First-principles data

r2SCAN+rVV10 shifted to the HSE06 gap run on YBrF2 (space group R-3m) finished: refractive index in the long-wavelength limit = 1.81, electronic dielectric constant = 3.27, real part of the complex refractive index at 589 nm = 1.84, zero-frequency electronic birefringence Δn(0) = 0.008, optical anisotropy Δn (589 nm) = 0.009, Abbe number = 41
r2SCAN shifted to the HSE06 gap run on monoclinic GeHLiSr2 (space group P21/m) finished: refractive index in the long-wavelength limit = 3.18, electronic dielectric constant = 10.1, real part of the complex refractive index at 589 nm = 3.49, zero-frequency electronic birefringence Δn(0) = 0.342, optical anisotropy Δn (589 nm) = 0.273, direct-transition absorption onset at α = 1 × 10⁴ cm⁻¹ = 1.32 eV
r2SCAN shifted to the HSE06 gap + spin-orbit coupling run on orthorhombic BrI2LiNa2 (space group Cmc21) finished: refractive index in the long-wavelength limit = 1.80, electronic dielectric constant = 3.25, real part of the complex refractive index at 589 nm = 1.85, zero-frequency electronic birefringence Δn(0) = 0.011, optical anisotropy Δn (589 nm) = 0.011, Abbe number = 27
r2SCAN shifted to the HSE06 gap run on monoclinic GeO8P2Sn (space group C2/m) finished: refractive index in the long-wavelength limit = 1.83, electronic dielectric constant = 3.35, real part of the complex refractive index at 589 nm = 1.86, zero-frequency electronic birefringence Δn(0) = 0.048, optical anisotropy Δn (589 nm) = 0.048, Abbe number = 37
r2SCAN shifted to the HSE06 gap run on monoclinic cadmium diphosphide (space group P21/c) finished: refractive index in the long-wavelength limit = 2.93, electronic dielectric constant = 8.61, real part of the complex refractive index at 589 nm = 3.19, zero-frequency electronic birefringence Δn(0) = 0.205, optical anisotropy Δn (589 nm) = 0.105, direct-transition absorption onset at α = 1 × 10⁴ cm⁻¹ = 1.26 eV; vs lab value: CdP2 (P43212): refractive index 3.281 (single crystal, at 632.8 nm, along c, 293 K); CdP2 (tetragonal): electronic permittivity 7.7 (single crystal, along c, 300 K, infrared reflectivity oscillator fit)
r2SCAN+rVV10 shifted to the HSE06 gap run on trigonal Ga2Mg2Te5 (space group P-3m1) finished: refractive index in the long-wavelength limit = 2.93, electronic dielectric constant = 8.57, real part of the complex refractive index at 589 nm = 3.39, zero-frequency electronic birefringence Δn(0) = 0.238, optical anisotropy Δn (589 nm) = 0.732, direct-transition absorption onset at α = 1 × 10⁴ cm⁻¹ = 1.39 eV
r2SCAN shifted to the HSE06 gap run on CsLiBaF4 (space group Cmcm) finished: refractive index in the long-wavelength limit = 1.54, electronic dielectric constant = 2.37, real part of the complex refractive index at 589 nm = 1.55, zero-frequency electronic birefringence Δn(0) = 0.010, optical anisotropy Δn (589 nm) = 0.010, Abbe number = 86
r2SCAN shifted to the HSE06 gap + spin-orbit coupling run on Li2TlBiBr6 (space group R-3) finished: refractive index in the long-wavelength limit = 2.10, electronic dielectric constant = 4.43, real part of the complex refractive index at 589 nm = 2.28, zero-frequency electronic birefringence Δn(0) = 0.016, optical anisotropy Δn (589 nm) = 0.022, direct-transition absorption onset at α = 1 × 10⁴ cm⁻¹ = 2.49 eV
r2SCAN shifted to the HSE06 gap run on monoclinic lithium metatantalate (space group C2/m) finished: refractive index in the long-wavelength limit = 1.95, electronic dielectric constant = 3.81, real part of the complex refractive index at 589 nm = 1.99, zero-frequency electronic birefringence Δn(0) = 0.082, optical anisotropy Δn (589 nm) = 0.087, Abbe number = 34; vs lab value: LiTaO3 (R3c): refractive index 2.175 (single crystal, at 589 nm), electronic permittivity 4.5 (single crystal, in the basal plane, 300 K, infrared reflectivity fit), size of the birefringence 0.002 (at 632.8 nm)
r2SCAN shifted to the HSE06 gap run on rhombohedral CeK2O12W3 (space group R-3m) finished: refractive index in the long-wavelength limit = 2.11, electronic dielectric constant = 4.44, real part of the complex refractive index at 589 nm = 2.21, zero-frequency electronic birefringence Δn(0) = 0.070, optical anisotropy Δn (589 nm) = 0.081, Abbe number = 15
r2SCAN+rVV10 shifted to the HSE06 gap run on rhombohedral Np3PuRb4S8 (space group R-3m) finished: refractive index in the long-wavelength limit = 2.31, electronic dielectric constant = 5.32, real part of the complex refractive index at 589 nm = 2.88, zero-frequency electronic birefringence Δn(0) = 0.324, optical anisotropy Δn (589 nm) = 0.983, direct-transition absorption onset at α = 1 × 10⁴ cm⁻¹ = 1.82 eV
r2SCAN+rVV10 shifted to the HSE06 gap run on cubic Ba2S6TaY (space group Fm-3m) finished: refractive index in the long-wavelength limit = 2.82, electronic dielectric constant = 7.96, real part of the complex refractive index at 589 nm = 3.67, direct-transition absorption onset at α = 1 × 10⁴ cm⁻¹ = 1.71 eV, calculated onset energy in excess of the band gap E_g = 0.44 eV, direct-transition absorption onset at α = 10 × 10⁴ cm⁻¹ = 2.00 eV
r2SCAN shifted to the HSE06 gap + spin-orbit coupling run on hexagonal CFFrO3Pb (space group P-6m2) finished: refractive index in the long-wavelength limit = 1.83, electronic dielectric constant = 3.34, real part of the complex refractive index at 589 nm = 1.87, zero-frequency electronic birefringence Δn(0) = 0.128, optical anisotropy Δn (589 nm) = 0.139, Abbe number = 26
r2SCAN+rVV10 shifted to the HSE06 gap run on cubic AsCl3Sr3 (space group Pm-3m) finished: refractive index in the long-wavelength limit = 2.00, electronic dielectric constant = 4.01, real part of the complex refractive index at 589 nm = 2.19, direct-transition absorption onset at α = 1 × 10⁴ cm⁻¹ = 2.42 eV, calculated onset energy in excess of the band gap E_g = 0.00 eV, direct-transition absorption onset at α = 10 × 10⁴ cm⁻¹ = 2.85 eV
r2SCAN+rVV10 shifted to the HSE06 gap run on triclinic C11H8N3NiS4 (space group P-1) finished: refractive index in the long-wavelength limit = 2.13, electronic dielectric constant = 4.53, zero-frequency electronic birefringence Δn(0) = 0.712, optical anisotropy Δn (589 nm) = 1.061, direct-transition absorption onset at α = 1 × 10⁴ cm⁻¹ = 1.68 eV, calculated onset energy in excess of the band gap E_g = 0.61 eV
r2SCAN shifted to the HSE06 gap run on RbNi2S3 (space group R-3m) finished: refractive index in the long-wavelength limit = 2.97, electronic dielectric constant = 8.80, real part of the complex refractive index at 589 nm = 3.04, zero-frequency electronic birefringence Δn(0) = 0.898, optical anisotropy Δn (589 nm) = 0.798, direct-transition absorption onset at α = 1 × 10⁴ cm⁻¹ = 1.50 eV
r2SCAN shifted to the HSE06 gap run on monoclinic GaLi4O6Ta (space group C2) finished: refractive index in the long-wavelength limit = 1.90, electronic dielectric constant = 3.60, real part of the complex refractive index at 589 nm = 1.93, zero-frequency electronic birefringence Δn(0) = 0.068, optical anisotropy Δn (589 nm) = 0.074, Abbe number = 42
r2SCAN+rVV10 shifted to the HSE06 gap run on monoclinic Al2H4O9Si2 (space group Cc) finished: refractive index in the long-wavelength limit = 1.55, electronic dielectric constant = 2.41, real part of the complex refractive index at 589 nm = 1.56, zero-frequency electronic birefringence Δn(0) = 0.019, optical anisotropy Δn (589 nm) = 0.020, Abbe number = 90; vs lab value: refractive index 1.56 (dickite, at 589 nm, anisotropic crystal), size of the birefringence 0.006 (nacrite)
r2SCAN shifted to the HSE06 gap run on Ag8SnSe6 (space group Pmn21) finished: refractive index in the long-wavelength limit = 3.01, electronic dielectric constant = 9.07, real part of the complex refractive index at 589 nm = 3.24, zero-frequency electronic birefringence Δn(0) = 0.025, optical anisotropy Δn (589 nm) = 0.124, direct-transition absorption onset at α = 1 × 10⁴ cm⁻¹ = 0.96 eV
r2SCAN+U shifted to the HSE06 gap run on monoclinic calcium manganese diphosphate (space group P21/c) finished: refractive index in the long-wavelength limit = 1.65, electronic dielectric constant = 2.74, real part of the complex refractive index at 589 nm = 1.67, zero-frequency electronic birefringence Δn(0) = 0.024, optical anisotropy Δn (589 nm) = 0.025, Abbe number = 71
r2SCAN shifted to the HSE06 gap run on orthorhombic bismuth orthovanadate finished: refractive index in the long-wavelength limit = 2.36, electronic dielectric constant = 5.57, real part of the complex refractive index at 589 nm = 2.47, zero-frequency electronic birefringence Δn(0) = 0.050, optical anisotropy Δn (589 nm) = 0.070, Abbe number = 17; vs lab value: refractive index 2.51 (pucherite, at 671 nm, greatest principal value)
r2SCAN shifted to the HSE06 gap run on orthorhombic strontium selenate (space group Cmcm) finished: refractive index in the long-wavelength limit = 1.66, electronic dielectric constant = 2.77, real part of the complex refractive index at 589 nm = 1.68, zero-frequency electronic birefringence Δn(0) = 0.047, optical anisotropy Δn (589 nm) = 0.049, Abbe number = 59
r2SCAN+rVV10 shifted to the HSE06 gap run on triclinic F2Np3O8 (space group P-1) finished: refractive index in the long-wavelength limit = 1.97, electronic dielectric constant = 3.88, real part of the complex refractive index at 589 nm = 2.02, zero-frequency electronic birefringence Δn(0) = 0.408, optical anisotropy Δn (589 nm) = 0.461, Abbe number = 24
r2SCAN shifted to the HSE06 gap run on Sb3O4Cl (space group P2/c) finished: refractive index in the long-wavelength limit = 2.16, electronic dielectric constant = 4.65, real part of the complex refractive index at 589 nm = 2.24, zero-frequency electronic birefringence Δn(0) = 0.039, optical anisotropy Δn (589 nm) = 0.039, Abbe number = 19